Calculations on tetragonal KNaSeO$_{4}$ (I$\bar{4}$, No. 82) with r²SCAN yield a volume of 20.4 Å³/atom.
Calculations on trigonal ordered In$_{0.5}$Ga$_{0.5}$S$_{0.5}$Te$_{0.5}$ (P$\bar{3}$m1, No. 164) (-1.5% isotropic strain within the (0001) plane) with BEEF-vdW yield a volume of 30.2 Å³/atom.
With HSE, we obtain for tetragonal UAg$_{3}$O$_{4}$ (I4/mmm, No. 139) a volume of 15.0 Å³/atom.
With r²SCAN, we obtain for rhombohedral Ag$_{2}$LaMg (R$\bar{3}$m, No. 166) a volume of 24.1 Å³/atom.
With HISS, we obtain for tetragonal Bi$_{2}$SnZn (I$\bar{4}$2d, No. 122) (+1.5% uniaxial deformation along [001]) a volume of 34.3 Å³/atom.
With DFT-LDA, we obtain for rhombohedral AuMg$_{2}$N (R3m, No. 160) a volume of 13.9 Å³/atom.
With optB88-vdW, we obtain for tetragonal Ag$_{2}$Y (I4/mmm, No. 139) a volume of 21.7 Å³/atom.
Calculations on orthorhombic ordered Ge$_{0.75}$Si$_{0.25}$ (Pmma, No. 51) (-3% isotropic strain within the (010) plane) with Tersoff (force field) yield a volume of 20.9 Å³/atom.
With GGA-PBEsol, we obtain for Cd2SeS (C2/m) a volume of 21.0 Å³/atom.
Calculations on MnP-type NiSi (+4.5% isotropic strain within the (001) plane) with GGA-PBEsol yield a volume of 12.3 Å³/atom. Measurements on unstrained NiSi (Pnma) find a volume of 12.15 Å³/atom (diffraction).
With r²SCAN, we obtain for rhombohedral Ga$_{4}$AlAsBi$_{4}$ (R3m, No. 160) a volume of 30.2 Å³/atom.
With HSE, we obtain for orthorhombic Al$_{3}$Pd$_{6}$Nb$_{2}$Ta (Cmmm, No. 65) a volume of 15.0 Å³/atom.